As₅Ga₇P₂ (space group No. 8) by r2SCAN -> calculated maximum gap around the Fermi energy 1.308 eV, calculated E_LUMO − E_HOMO 1.308 eV
Ba2WO5 (space group Pnma), Au substituting for W, 1 in 4 by PBEsol -> calculated maximum gap around the Fermi energy 1.835 eV, calculated E_LUMO − E_HOMO 0.000 eV [experiment: undoped Ba2WO5 (Pnma): band gap 3.9 eV (powder, UV-vis diffuse reflectance)]